Computed values

formula & space group & case & theory & remark & result & measured \\
\hline
ordered CuCNSe0.75S0.25 & R3m, rhombohedral & - & HSE06 hybrid DFT & - & average electron effective mass 0.47 m_0 & - \\
TiCoP(010) surface & Pnma, orthorhombic & t_film = 5.3 Å & PET-OMat-S (machine-learned potential) & - & surface energy γ 2.37 J/m^2 & - \\
TaGaOCl4 & C2, monoclinic & sheet, 1L & TM & - & calculated band gap 1.94 eV & - \\
L12 Fe3Pt & Pm-3m & Au substituting for Fe, 1 in 24 & GGA-PBEsol & doubtful & net μ_spin per cell 62.5 μB & - \\
Sr2Sb2Te(101) surface & I4/mmm, tetragonal & t_film = 8.3 Å & GGA-PBEsol & - & ionization potential 2.68 eV & - \\
SrCr2As2 & I4/mmm, tetragonal & - & AM05 & not the ground state & mean density of states in a window of roughly ±0.4 eV centred on EF 0.841 states/eV per atom; spin polarisation near the Fermi level 5.73 %; maximum local spin moment 1.936 μB & ordered moment = 1.9 μB (polycrystal, for Cr, 12 K, neutron powder diffraction) \\
FePd3Cu(100) surface & Cmcm, orthorhombic & t_film = 3.9 Å & DFT-LDA & - & magnetic moment per atom 0.86 Bohr magnetons per atom & - \\
Ru7CuAl6 & P4/mmm, tetragonal & Cd substituting for Al (CdAl) (site 1 of 3), Cd doping level: 16.7% & r2SCAN meta-GGA & - & mean density of states in a window of roughly ±0.4 eV centred on EF 0.930 states/eV per atom & - \\
ordered CdS0.5Se0.5(100) surface & Pmmn, orthorhombic & t_film = 9.7 Å & r²SCAN+rVV10 & doubtful: it includes the strain energy of another functional's geometry & surface energy γ 0.88 J/m^2 & - \\
Zr8In2C3N3 & P-3m1, trigonal & neutral N vacancy defect (VN) (site 2 of 2), cell size N_atoms = 48 & r²SCAN+SOC & - & mean density of states in a window of roughly ±0.4 eV centred on EF 0.314 states/eV per atom & - \\
YZrTiNi9 & R3m, rhombohedral & - & HISS & - & calculated band gap 0.00 eV & - \\
Ag5PO4Te & P4/nmm, tetragonal & Bi substituting for Te (BiTe), 1 in every 4 substituted & HSE06 hybrid DFT & doubtful: it includes the strain energy of another functional's geometry & substitution energy E_sub 1.44 eV & - \\
Hf4Ti2Al3C3 & C2/c, monoclinic & neutral C vacancy defect (VC) (site 1 of 2), cell size N_atoms = 24 & r2SCAN meta-GGA & - & average outward movement of the atoms coordinating the defect site 0.066 angstrom; largest host-atom relaxation distance 0.104 angstrom & - \\
ordered Zr0.5Ti0.5SeS & P2/m, monoclinic & - & rev-vdW-DF2 & - & formation energy -1.41 eV per atom & - \\
Nb2PtGa3 & P63/mmc & neutral Nb vacancy, 36-atom cell & r2SCAN meta-GGA & - & mean density of states in a window of roughly ±0.4 eV centred on EF 0.407 states/eV per atom & - \\
WAl5 & P6_322, hexagonal & Re substituting for W (ReW), Re doping level: 25% & r2SCAN meta-GGA & - & a-axis length 4.860 angstrom; c 8.801 angstrom; mean distance between the dopant and its 12 nearest neighbours 2.755 angstrom; per-atom volume change ΔV/V0 -0.726 % & - \\
CsGaH4(100) surface & Pnma, orthorhombic & t_film = 9.9 Å & HSE06 hybrid DFT & - & ionization potential 6.84 eV & - \\
Rh3Pd & P4/mmm, tetragonal & - & BLYP & doubtful: it includes the strain energy of another functional's geometry & formation energy 0.11 eV per atom & - \\
cubic Laves phase NbCr2 & - & Sb substituting for Nb (SbNb), 1 in every 8 substituted & r2SCAN meta-GGA & - & substitution energy E_sub 0.29 eV & - \\
Al5P2Sb3 & I-4m2 & neutral Al-on-Sb antisite (site 2 of 2), 50-atom cell & PBEsol+D3(BJ) & - & net μ_spin per cell 1.993 μB; maximum local spin moment 0.515 μB & - \\
pyrite-type SiN2 & - & Pt substituting for Si (PtSi), Pt doping level: 25% & revM11 & - & calculated largest energy gap near the Fermi level 9.397 eV; calculated occupied-unoccupied gap 9.397 eV & - \\
CoSb2-type IrN2(001) surface & - & t_film = 6.9 Å & DFT-LDA & doubtful & workfunction 4.72 eV & - \\
Mg6Cd9Bi2Se13 & P1, triclinic & pair in the close arrangement & PBEsol+D3(BJ) & - & calculated largest energy gap near the Fermi level 0.481 eV; calculated occupied-unoccupied gap 0.481 eV & - \\
ordered Ba0.5Sr1.5Si3 & Amm2, orthorhombic & - & r2SCAN meta-GGA & - & formation energy -0.45 eV per atom & - \\
Mg2AuSn & P4/mmm, tetragonal & Ni substituting for Au (NiAu), 1 in every 8 substituted & MS1 & doubtful: it includes the strain energy of another functional's geometry & substitution energy E_sub 1.31 eV & - \\
Cu2SiSeTe2(010) surface & Cmc2_1, orthorhombic & t_film = 3.5 Å & HSE06 hybrid DFT & - & calculated smallest direct gap 2.153 eV & - \\
BaSr2Zn & C2/m, monoclinic & neutral Zn vacancy defect (VZn), cell size N_atoms = 32 & r2SCAN meta-GGA & - & average outward movement of the atoms coordinating the defect site 0.059 angstrom; largest host-atom relaxation distance 0.086 angstrom & - \\
Ga5AlP3As3 & P3m1, trigonal & neutral H at an interstitial site (H_i), cell size N_atoms = 36 & r²SCAN+D3(BJ) & - & calculated largest energy gap near the Fermi level 1.212 eV; calculated occupied-unoccupied gap 0.000 eV & - \\
Na9Li6Mg & Pm-3m, cubic & distant pair & GGA-PBEsol & doubtful: the cells may differ in a second way, such as a distortion that only some of them made, so their differences needn't come from the stated change & pair interaction energy (negative = attractive) -0.040 eV & - \\
ScIrGa & Pnma, orthorhombic & Pb substituting for Ga (PbGa), 1 in every 8 substituted & HISS & - & mean density of states in a window of roughly ±0.4 eV centred on EF 0.363 states/eV per atom & - \\
TbAl2Ge2 & P-3m1 & - & HISS & - & calculated band gap 0.00 eV & - \\
FeRh4Si2(0001) surface & R-3m, rhombohedral & t_film = 6.6 Å & r2SCAN meta-GGA & - & calculated band gap 0.00 eV & - \\